First-principles data

We ran PBEsol on chalcopyrite CuInTe<sub>2</sub> (under 3 GPa pressure) and found that its B<sub>0</sub> is 65 GPa. Measurements on CuInTe2 (I-42d) at ambient pressure find a bulk modulus of 45.4 GPa.

When WPtGe<sub>2</sub> (Fm-3m) is calculated with PET-MAD-S 1.6 (machine-learned potential) (remark: without LO-TO splitting), the ω<sub>max</sub>(Γ) is 193 cm^-1.

When ScInN2 (R-3m) is calculated with PBE, the CBM effective mass is 0.43 m_0.

When hexagonal MgB<sub>2</sub> (under 5 GPa pressure) is calculated with WC, the minimum optical phonon frequency ω<sub>min</sub> at the Γ point (imaginary modes negative) is 363.8 cm^-1.

When ordered Mg<sub>0.5</sub>Zn<sub>0.5</sub>Se (R-3m) is calculated with MACE-MPA-0 (machine-learned potential), the shear modulus (VRH average) is 31.27 GPa, the aggregate Young's modulus Y (VRH) is 81.19 GPa, the second-order elastic constant C<sub>11</sub> is 113.2 GPa, the second-order elastic constant C<sub>12</sub> is 48.12 GPa, the second-order elastic constant C<sub>13</sub> is 40.31 GPa and the second-order elastic constant C<sub>33</sub> is 119.3 GPa.

We ran SevenNet-l3i5 (machine-learned potential) on Mg<sub>2</sub>Si (Fm-3m) ((001) plane strained biaxially by -0.75%) (remark: without LO-TO splitting) and found that its ω<sub>max</sub>(Γ) is 203 cm^-1. In the lab, unstrained Mg2Si (Fm-3m) shows a highest zone-centre phonon of 267 cm⁻¹ (at 300 K).

We ran PBEsol on gray antimony (Sb) (under 1.5 GPa pressure) (remark: doubtful) and found that its average DOS within approximately ±0.2 eV of the Fermi level is 0.103 states/eV per atom, its Drude plasma energy ħω_p averaged over directions is 2.885 eV and its intraband plasma frequency ω<sub>p</sub> (E ∥ ab) is 3.225 eV.

We ran PBEsol on Heusler HfPd2Al (Fm-3m) (at 16 GPa) and found that its V/N is 15 A^3/atom.